First-principles data

BaSi₂TeO₈ [C2/m], Bi at the Si position, 1/6 substitution by hybrid DFT (HSE06) → calculated maximum gap around the Fermi energy 2.556 eV, calculated E_LUMO − E_HOMO 2.556 eV, net μ_spin per cell 1 Bohr magnetons, highest spin moment of any atom 0.601 Bohr magnetons
alpha-silver gallium oxide [R3̄m] by M05-2X → calculated maximum gap around the Fermi energy 5.733 eV, calculated E_LUMO − E_HOMO 5.733 eV [experiment: band gap 2.38 eV (α, delafossite)]
Pb₈S₃SeTe₄ [R3̄m] by hybrid DFT (HSE06) → calculated maximum gap around the Fermi energy 0.969 eV, calculated E_LUMO − E_HOMO 0.969 eV
AuAlS₂ [R3̄m] by DD-r²SCANH → calculated maximum gap around the Fermi energy 2.948 eV, calculated E_LUMO − E_HOMO 2.948 eV
Li5C9PO10 [Cm], far pair by DFT (PBEsol) → calculated maximum gap around the Fermi energy 1.794 eV, calculated E_LUMO − E_HOMO 1.794 eV
Zn₁₀S₂TeSe₇ [C2], middle impurity pair by DFT (r2SCAN) → calculated maximum gap around the Fermi energy 1.898 eV, calculated E_LUMO − E_HOMO 1.898 eV
tetradymite-type Bi₂Se₂Te by DFT (PBEsol) → calculated maximum gap around the Fermi energy 0.562 eV, calculated E_LUMO − E_HOMO 0.562 eV [experiment: Bi2Se2Te (alloy, R-3m): band gap 0.25 eV (ARPES at 10-80 K)]
In8Se7S [P3m1], neutral Se vacancy (site 2 of 7), 48-atom cell by RS-DDH → calculated maximum gap around the Fermi energy 1.062 eV, calculated E_LUMO − E_HOMO 1.062 eV
Al₃PO₇ [R3m], neutral H interstitial, 33-atom host supercell by WC → calculated maximum gap around the Fermi energy 5.165 eV, calculated E_LUMO − E_HOMO 0.000 eV
ordered Ga₀.₅Al₀.₅Sb [C222] by DFT (r2SCAN) → calculated maximum gap around the Fermi energy 0.962 eV, calculated E_LUMO − E_HOMO 0.962 eV
hexagonal diamond silicon [P6₃/mmc] by DFT (PBEsol) → calculated maximum gap around the Fermi energy 0.296 eV, calculated E_LUMO − E_HOMO 0.296 eV [experiment: band gap 1.2 eV (4-layer polytype, optical transmission)]
Cu₂InGaS₄ [I4̄2m], Hg at the Cu position, 1/8 substitution by DFT (r2SCAN) → calculated maximum gap around the Fermi energy 0.349 eV, calculated E_LUMO − E_HOMO 0.000 eV
Ag₂ZnSiO₄ [Pc], Se at the Zn position, 1/4 substitution by hybrid DFT (HSE06) → calculated maximum gap around the Fermi energy 2.015 eV, calculated E_LUMO − E_HOMO 2.015 eV
Sc₃InO₆ [R3̄] by TASK → calculated maximum gap around the Fermi energy 5.748 eV, calculated E_LUMO − E_HOMO 5.748 eV
SrPbCdO2Cl2 [Cm] by BEEF-vdW → calculated maximum gap around the Fermi energy 3.038 eV, calculated E_LUMO − E_HOMO 3.038 eV
monoclinic tungstic oxide [P2₁/c] by DFT (LDA) → calculated maximum gap around the Fermi energy 1.702 eV, calculated E_LUMO − E_HOMO 1.702 eV [experiment: band gap 2.6 eV (n-type)]